{"formula": "scheelite HfGeO4", "xc": "DFT (PBE)", "theoretical E_g (direct) [eV]": 4.126}
{"formula": "orthorhombic GaAlIn6S8", "sg": "Amm2, no. 38", "case": "+2.4% (010) biaxial strain", "xc": "HSE06@PBE", "theoretical E_g (direct) [eV]": 1.447}
{"formula": "monoclinic SnSi4", "sg": "Cm, no. 8", "case": "+1% (010) biaxial strain", "xc": "HSE06@PBE", "theoretical E_g (direct) [eV]": 1.016}
{"formula": "β-Mg2P2O7", "sg": "C2/m", "case": "-1.6% biaxial strain in the (001) plane", "xc": "PBE0@PBE", "theoretical E_g (direct) [eV]": 8.544}
{"formula": "β1-ThK2F6", "xc": "hybrid DFT (HSE06)", "theoretical E_g (direct) [eV]": 9.045}
{"formula": "tetragonal ZnLi6O4", "sg": "P42/nmc, no. 137", "case": "+0.5% (001) biaxial strain", "xc": "mBJ", "theoretical E_g (direct) [eV]": 5.559}
{"formula": "BiSb5Te9", "case": "atomically thin sheet, uniaxial strain of +0.5% parallel to the shortest primitive vector", "xc": "HSE06@PBE", "theoretical E_g (direct) [eV]": 1.275}
{"formula": "1T-HfS2", "sg": "P-3m1", "case": "-1% uniaxial strain along [1-100]", "xc": "GW (G₀W₀@LDA)", "theoretical E_g (direct) [eV]": 2.801}
{"formula": "tetragonal Zn2CdO3", "sg": "I-4m2, no. 119", "case": "+0.75% (001) biaxial strain", "xc": "HSE06@PBE", "theoretical E_g (direct) [eV]": 1.742}
{"formula": "monoclinic Al2Ga2GeO8", "sg": "C2/m, no. 12", "xc": "PW91", "theoretical E_g (direct) [eV]": 3.121}
{"formula": "orthorhombic GeZr2O6", "sg": "C222, no. 21", "xc": "HSE06@PBE", "theoretical E_g (direct) [eV]": 6.281}
{"formula": "orthorhombic Nb2AlScO8", "sg": "C222, no. 21", "xc": "hybrid DFT (HSE06)", "theoretical E_g (direct) [eV]": 3.209}
{"formula": "low cristobalite (SiO2)", "case": "+2% (110) biaxial strain", "xc": "hybrid DFT (HSE06)", "theoretical E_g (direct) [eV]": 7.534, "lab value": "unstrained SiO2 (P42/mnm): optical gap = 8.75 eV (single crystal, 290 K, optical absorption threshold)"}
{"formula": "rock-salt SrO", "sg": "Fm-3m, no. 225", "xc": "DFT (PBE)", "theoretical E_g (direct) [eV]": 3.406, "lab value": "smallest direct gap = 5.79 eV (NaCl type, single crystal, 2 K, direct gap at X point)"}
{"formula": "monoclinic Li4RbCsCl6", "sg": "C2/m, no. 12", "xc": "HSE06@PBE", "theoretical E_g (direct) [eV]": 6.420}
{"formula": "tetragonal Cs2GeSnCl6", "sg": "P4/mmm, no. 123", "xc": "HSE06@PBE", "theoretical E_g (direct) [eV]": 0.777}